Calculated properties

Crystal, Symmetry, Case, experimental value, Functional, Remark, Result
AgCuS2, P21/c, under biaxial strain of +0.75% in the (001) plane, -, PBE, -, longest distance from S to its first shell of neighbours 2.545 Å; strain normal to the (001) plane -0.824 %
MnFeCo2Ni4, Pmm2, -0.5% [001] uniaxial strain, -, PBEsol, -, longest distance from Co to its first shell of neighbours 2.481 Å; mean transverse strain 0.184 %
SnSi2Ge3, C222, under biaxial strain of +1% in the (001) plane, -, GFN1-xTB (tight binding), -, "energy relative to the unstrained cell 1.479 meV/atom; mean in-plane stress, positive in tension 0.960 GPa"
RuCo5, P2/m, "+1% strain along [010], no Poisson relaxation", -, PBE, -, "density of states within about 0.2 eV of the Fermi level 1.412 states/eV per atom; spin polarisation near the Fermi level -45.15 %; largest spin moment on one atom 1.755 μB; energy relative to the unstrained cell 1.244 meV/atom; uniaxial stress, positive in tension 3.640 GPa"
InGa2P3, I-4m2, under biaxial strain of +2.25% in the (110) plane, -, PET-OMat-S (machine-learned potential), -, volume 23.2 Å³ per atom
trigonal tellurium, P3121, -, "C44 31.8 GPa (single crystal), Poisson's ratio 0.33 (hexagonal), longitudinal speed of sound 2610 m/s (hexagonal, 293 K), transverse speed of sound 1.41 km/s (polycrystal, 98% dense, ultrasonic pulse-echo), Debye temperature 153 K (low-temperature value)", LDA, doubtful, elastic constant C44 49.89 GPa; Poisson's ratio (Hill average) 0.243; longitudinal speed of sound in a polycrystal 3.352 km/s; transverse speed of sound in a polycrystal 1.954 km/s; elastic Debye temperature 204.5 K
berndtite (stannic sulfide), P-3m1, +1% [1-100] uniaxial strain, -, PBE+D3(BJ), -, volume 22.6 Å³ per atom
BaSnNb2O6, P4/mmm, under biaxial strain of -2% in the (001) plane, -, PBE, -, calculated band gap 0.00 eV
Al2Re, P-3m1, -, -, SevenNet-l3i5 (machine-learned potential), without LO-TO splitting, top optical phonon 377 cm⁻¹
NaAgO, Pnma, at a pressure of 8 GPa, NaAgO (I-4m2) at ambient pressure: volume 17.37 Å³/atom (diffraction), PET-OMat-S+D3(BJ) (machine-learned potential), -, volume 12.7 Å³ per atom
WO3, Pm-3m, "+3% biaxial strain in the (001) plane, other dimensions held", -, PBE, without LO-TO splitting, top optical phonon 525 cm⁻¹
ZnHgBr4, -, sheet, -, HSE06@PBE, -, calculated band gap 3.20 eV
Cu2SnMoTe6, R3, -, -, PBE, -, density 6.497 g/cm³; mean distance to the nearest neighbour 2.623 Å; lattice constant a 7.142 Å; lattice constant c 19.22 Å; mean distance from the Te site to its first shell of neighbours 2.609 Å
BPO4, I222, -, -, LDA, doubtful, hole mass (harmonic mean over directions) 3.402 m_e
In5NSb4, R3m, -, -, PET-OMat-S (machine-learned potential), without LO-TO splitting, top optical phonon 462 cm⁻¹
BiInTa2Se8, P2, at a pressure of 2 GPa, -, PBE+D3(BJ), -, longest distance from Bi to its first shell of neighbours 2.899 Å; change in volume -4.776 %
InScO3, R3c, -, -, PBE, -, density 5.463 g/cm³; mean distance to the nearest neighbour 2.095 Å; lattice constant a 5.467 Å; lattice constant c 14.64 Å; mean distance from the In site to its 6 nearest neighbours 2.226 Å
BaPbGe2O6, P4/mmm, -, -, PBE, doubtful: it includes the strain energy of another functional's geometry, energy of formation -1.65 eV per atom
M'-type yttrium orthotantalate, -, -1% [010] uniaxial strain, unstrained YTaO4 (C2/c): band gap 5.0 eV (transmittance), PBEsol, -, calculated smallest direct gap 4.279 eV
manganese monotelluride, Fm-3m, -, -, r²SCAN, -, net moment 2.49 μB per atom
MoSSe, -, "two-dimensional crystal, uniaxial strain of +1.5% in the sheet plane, transverse to the shortest primitive vector", -, PBEsol, doubtful, hole mass (harmonic mean over directions) 0.648 m_e
YCrTeO6, P-31c, -, -, r²SCAN, -, largest spin moment on one atom 2.850 μB
GaIn2BP4, Cm, at a pressure of 4 GPa, -, PBE, -, lattice constant a 14.31 Å; lattice constant b 3.789 Å; lattice constant c 6.572 Å; density 4.520 g/cm³; mean distance to the nearest neighbour 2.208 Å; mean distance from the P site to its first shell of neighbours 2.301 Å
SnGeHf2O8, Cmm2, at a pressure of 8 GPa, -, PBE, -, lattice constant a 6.635 Å; lattice constant b 6.648 Å; lattice constant c 6.293 Å; density 8.092 g/cm³; mean distance to the nearest neighbour 1.977 Å; shortest distance from Ge to its first shell of neighbours 1.916 Å